DFT results

[GGA-PBE] PtNi5 in Pmmm, #47, ε = -3% along [001], all other strain components zero: density of states N(E) averaged over approximately E_F ± 0.2 eV = 1.569 states/eV per atom, degree of spin polarisation around E_F = -74.02 %, largest on-site spin moment = 0.682 μB, E(ε) − E(0) = 12.58 meV atom⁻¹, σ (uniaxial, tension positive) = -11.83 GPa
[GFN1-xTB (tight binding)] Sn5Si3 in P3m1, #156: Hill shear modulus = 17.20 GPa, E_Hill = 47.35 GPa, c11 = 83.20 GPa, c12 = 48.95 GPa, c13 = 51.28 GPa, c33 = 114.5 GPa
[GGA-PBE] anatase titanium(IV) oxide in I41/amd, #141: lowest Γ-point phonon frequency excluding acoustic modes (imaginary reported as negative) = 119.1 1/cm
[GGA-PBE] ZnNi2O4 in Fd-3m, no spin: energy with respect to the ferromagnetically initialized state = 115.5 meV per Ni atom
[PBE+SOC] LiAgS in P4/nmm, #129: formation enthalpy = -0.7 eV per atom
[r2SCAN+rVV10] TaWMo2Se8 in Cm, #8, ε = +2.25% along [001], all other strain components zero (remark: doubtful): density of states N(E) averaged over approximately E_F ± 0.4 eV = 0.250 states/eV per atom
[WC] Mn6AgZnN2 in P4/mmm, +3% uniaxial strain along [110]: calculated E_gap = 0.0 eV
[RPBE] ScInCS in P3m1, #156 (remark: doubtful): conduction-band effective mass = 1.50 mₑ
[GGA-PBE] lanthanum orthoniobate in P-4m2, #115: formation enthalpy = -2.8 eV per atom
[GGA-PBEsol] LaScSi2O7 in C2: V/N = 13 A^3/atom
[GGA-PBEsol] Sn3GeO8 in C2/m, #12, (001)-plane biaxial strain: +1%: V/N = 12 A^3/atom
[HSE03] cubic strontium titanium oxide in Pm-3m, #221, under 16 GPa: calculated direct band gap = 3.450 eV [observed: SrTiO3 (Pm-3m) at ambient pressure: smallest direct gap 3.85 eV (spectroscopic ellipsometry at room temperature)]
[bond-order (force field)] wurtzite cadmium(II) selenide in P63mc, #186, (11-20)-plane biaxial strain: +0.8%: E(ε) − E(0) = 0.986 meV atom⁻¹, direction-averaged in-plane stress σ_ip (positive for tension) = 0.701 GPa
[GGA-PBEsol] LiLu4AlS8 in F-43m, #216: ρ = 5.325 g/cm^3, average nearest-neighbour interatomic distance = 2.429 Å, a-axis lattice constant = 10.73 Å, average first-shell bond length around the S site = 2.497 Å
[GGA-PBE] Hf3Sn3N8 in R-3m, -2% biaxial strain in the (11-20) plane: V/N = 13 A^3/atom
[MS2] AlPO4 in P21 (remark: doubtful: it includes the strain energy of another functional's geometry): formation enthalpy = -2.6 eV per atom [observed: AlPO4 (P3221): formation enthalpy -1734 kJ/mol (298.15 K, HF solution calorimetry of Juza et al.)]
[GGA-PBEsol] CdCoSeTe in Cm, #8: formation enthalpy = -0.1 eV per atom
[MACE-MPA-0 (machine-learned potential)] WSO6 in P4/mmm, #123 (remark: without LO-TO splitting): ω_max(Γ) = 800 1/cm
[vdW-DF] Pd3Al in Pm-3m, on the lattice of Ni3Al (remark: without LO-TO splitting): ω_max(Γ) = 378 1/cm
[GGA-PBEsol] MoIrCoNi in Pmmm: lowest Γ-point phonon frequency excluding acoustic modes (imaginary reported as negative) = 47.94 1/cm
[HSE06@PBE] Mg5ZnO6 in C2/m, #12, -2.4% uniaxial deformation along [100]: calculated direct band gap = 5.857 eV
[HSE03] Al3InGaN5 in R3m, #160: calculated E_gap = 3.7 eV
[GGA-PBEsol] MgZn3O4 in Cm, #8: hole effective mass m_h* harmonically averaged over directions = 0.625 mₑ
[r²SCAN] Ru5NiGe3Si3 in Imm2, +2.4% uniaxial strain along [010]: a-axis lattice constant = 4.136 Å, cell length b = 12.87 Å, cell length c = 5.856 Å, ρ = 9.232 g/cm^3, average nearest-neighbour interatomic distance = 2.523 Å, minimum first-shell distance around Si = 2.515 Å
[MACE-MPA-0 (machine-learned potential)] Pb2CoMgO4 in P4/mmm, #123 (remark: doubtful: it relaxed to a cell whose proportions differ from the given one's by over 8%): V/N = 16 A^3/atom
[SCAN] MnFeNi in Cm, #8: density of states N(E) averaged over approximately E_F ± 0.4 eV = 1.011 states/eV per atom, largest on-site spin moment = 2.824 μB
[GGA-PBE] Ba3Cd2As4 in C2/m: V/N = 31 A^3/atom [observed: volume 29.56 Å³/atom (296 K, diffraction)]
[LDA] 4H-carborundum, +2.4% [11-20]/[1-100] shear strain: calculated E_gap = 2.0 eV [observed: unstrained SiC (4H polytype, P63mc): band gap 3.26 eV]
[r²SCAN] Ni2GeSi in Pmn21, #31, -2% uniaxial deformation along [100]: density of states N(E) averaged over approximately E_F ± 0.2 eV = 0.272 states/eV per atom
[GGA-PBE] CaZnPt2F12 in P-1, #2 (remark: doubtful): hole effective mass m_h* harmonically averaged over directions = 4.801 mₑ
[LDA] PSN in P4/mmm, #123, in the Ba2ScNbO6 lattice: calculated E_gap = 1.5 eV [observed: unstrained Pb2ScNbO6 (alloy, Pm-3m): band gap 3.2 eV (optical absorption edge)]
[SevenNet-0 (machine-learned potential)] Fe2Pt3MnNi2 in Pmm2, #25 (remark: not the ground state): lowest Γ-point phonon frequency excluding acoustic modes (imaginary reported as negative) = 41.87 1/cm